Calculated properties

As measured, undoped VYO4 (I41/amd) has an optical gap of 3.7 eV (powder, 295 K, inflection point of the photoluminescence excitation edge).
Q: What does DSH+SOC give for Ir(V) in VYO₄ (space group I4₁/amd) (substitution level 1/6)?
A: The computed largest gap near EF is 3.890 eV and the computed energy separation between the highest filled and lowest empty states is 3.890 eV.

Task: estimate the MGGAC result for V(N)⁰ (site 1 of 6) in Al₂InB₃N₆ (space group Cm) (calculated in a cell of 36 atoms).
Answer: computed largest gap near EF 0.560 eV and computed energy separation between the highest filled and lowest empty states 0.560 eV

In the lab, undoped VFeO4 (phase I, P-1) shows a band gap of 2.1 eV.
Q: What does HISS give for F(O) (next to 1 V) in VFeO₄ (space group Imma) (substitution level 1/16)?
A: The computed largest gap near EF is 3.567 eV, the computed energy separation between the highest filled and lowest empty states is 3.567 eV, the net μ_spin per cell is 1 μ_B and the maximum site-projected spin moment is 4.234 μ_B.

In the lab, undoped TeO2 (α, P41212) shows an optical gap of 3.75 eV.
Task: estimate the HSE06 result for Mn(Te) in TeO₂ (space group P2₁2₁2₁) (substitution level 1/8).
Answer: computed largest gap near EF 2.599 eV, computed energy separation between the highest filled and lowest empty states 2.599 eV, net μ_spin per cell 3 μ_B and maximum site-projected spin moment 2.833 μ_B